Computed values

1. rocksalt SSr, +2.4% (001) biaxial strain: GLLB-SC direction-averaged hole mass m_h (harmonic mean) 0.666 m₀
2. GaAl2N3 (space group I4/mmm), +2% uniaxial strain along [100]: PBEsol (remark: doubtful) direction-averaged hole mass m_h (harmonic mean) 0.699 m₀
3. MgCdSe2 (space group R-3m): PBEsol (remark: doubtful) direction-averaged hole mass m_h (harmonic mean) 0.637 m₀
4. Cl3HLi4 (space group Pm-3m): PBEsol direction-averaged hole mass m_h (harmonic mean) 1.471 m₀, polycrystalline shear modulus in the Voigt-Reuss-Hill approximation 25.29 GPa, E_VRH 61.04 GPa, frequency of the highest optical mode at Γ in the computed cell 529.4 cm-1, Voigt-Reuss-Hill Poisson ratio ν_VRH 0.207, longitudinal sound velocity v_l (polycrystalline) 6.033 km s⁻¹
5. Na7LiS4 (space group P-43m): r²SCAN (remark: doubtful) direction-averaged hole mass m_h (harmonic mean) 1.077 m₀
6. Ga2AlP2N (space group I-4m2): PBEsol direction-averaged hole mass m_h (harmonic mean) 0.259 m₀, polycrystalline shear modulus in the Voigt-Reuss-Hill approximation 56.31 GPa, E_VRH 143.3 GPa, elastic stiffness c11 195.3 GPa, elastic stiffness c12 42.56 GPa
7. CaMg2SbAs (space group P-3m1), 2 + 2 superlattice: PBEsol direction-averaged hole mass m_h (harmonic mean) 0.238 m₀, polycrystalline shear modulus in the Voigt-Reuss-Hill approximation 31.41 GPa, E_VRH 77.07 GPa, elastic stiffness c11 90.54 GPa, elastic stiffness c12 32.56 GPa, elastic stiffness c13 25.43 GPa
8. zincblende AlAs (space group F-43m), -1.6% (110) biaxial strain: PBEsol direction-averaged hole mass m_h (harmonic mean) 0.239 m₀, polycrystalline shear modulus in the Voigt-Reuss-Hill approximation 40.27 GPa, E_VRH 103.2 GPa, strain energy 5.507 meV per atom, mean in-plane normal stress in the tension-positive convention -2.415 GPa; vs expt.: unstrained AlAs (F-43m): shear modulus 42.4 GPa, Young's modulus 116 GPa
9. BaCuFS (space group P4/nmm): LAK direction-averaged hole mass m_h (harmonic mean) 1.263 m₀
10. MgCdZnS3 (magnesium cadmium zinc sulfide) (space group P3m1): PBE direction-averaged hole mass m_h (harmonic mean) 0.461 m₀
11. c-BN, -1% (110) biaxial strain: GFN1-xTB (tight binding) direction-averaged hole mass m_h (harmonic mean) 0.747 m₀, strain energy 3.776 meV per atom, mean in-plane normal stress in the tension-positive convention -10.43 GPa
12. ordered AlAs0.5Sb0.5 (space group P-4m2), under biaxial strain of +1.5% in the (001) plane, other dimensions fixed: LDA direction-averaged hole mass m_h (harmonic mean) 0.161 m₀
13. BaCO3 (space group R3m), ε_[0001] = +3%, uniaxial: r²SCAN direction-averaged hole mass m_h (harmonic mean) 2.556 m₀
14. BGaP2 (space group R3m): PW91 direction-averaged hole mass m_h (harmonic mean) 0.268 m₀
15. stishovite (O2Si), under an applied pressure of 4 GPa: LDA direction-averaged hole mass m_h (harmonic mean) 1.190 m₀
16. zhangpeishanite (BaClF): r²SCAN direction-averaged hole mass m_h (harmonic mean) 1.607 m₀
17. 2H-S2Sn (space group P-3m1), under biaxial strain of +1% in the (0001) plane, other dimensions fixed: LDA (VWN) direction-averaged hole mass m_h (harmonic mean) 0.416 m₀
18. Ga2InN3 (gallium indium nitride) (space group P3m1): LDA direction-averaged hole mass m_h (harmonic mean) 0.276 m₀
19. CsZnCl3 (cesium zinc chloride) (space group Pm-3m): r²SCAN (remark: doubtful) direction-averaged hole mass m_h (harmonic mean) 1.298 m₀
20. zinc-blende CdTe (space group F-43m), at 3 GPa: r²SCAN direction-averaged hole mass m_h (harmonic mean) 0.214 m₀; vs expt.: CdTe (zincblende, F-43m) at ambient pressure: hole mass 0.63 m_e (300 K)
21. zinc-blende AlP (space group F-43m): WC direction-averaged hole mass m_h (harmonic mean) 0.335 m₀
22. ordered Mg0.5Cd0.5Te (space group P-4m2): LDA direction-averaged hole mass m_h (harmonic mean) 0.254 m₀
23. KZnAs (space group P-6m2): PBEsol direction-averaged hole mass m_h (harmonic mean) 0.155 m₀
24. N2SiZn (space group R3m): r²SCAN direction-averaged hole mass m_h (harmonic mean) 0.666 m₀
25. wurtzite AlN, under biaxial strain of -2.25% in the (0001) plane, other dimensions fixed: r²SCAN direction-averaged hole mass m_h (harmonic mean) 0.797 m₀
26. B1 BaTe, -1% (110) biaxial strain: LDA direction-averaged hole mass m_h (harmonic mean) 0.349 m₀, strain energy 1.734 meV per atom, mean in-plane normal stress in the tension-positive convention -0.669 GPa
27. tetragonal rutile O2Sn, under an applied pressure of 12 GPa: LDA direction-averaged hole mass m_h (harmonic mean) 1.317 m₀
28. CaF2 (calcium fluoride) (space group Fm-3m), under biaxial strain of -3% in the (001) plane, other dimensions fixed: LDA direction-averaged hole mass m_h (harmonic mean) 1.632 m₀
29. hexagonal Li3P (space group P63/mmc): PBE direction-averaged hole mass m_h (harmonic mean) 0.648 m₀
30. AlBP2 (space group P-4m2), under an applied pressure of 10 GPa: r²SCAN direction-averaged hole mass m_h (harmonic mean) 0.318 m₀
31. wurtzite SZn, under an applied pressure of 2.5 GPa: r²SCAN direction-averaged hole mass m_h (harmonic mean) 0.478 m₀; vs expt.: SZn (P63mc) at ambient pressure: hole mass 0.49 m_e (in the basal plane, top)
32. hexagonal La2O2S (space group P-3m1), +3% biaxial strain in the (0001) plane: PW91 direction-averaged hole mass m_h (harmonic mean) 2.038 m₀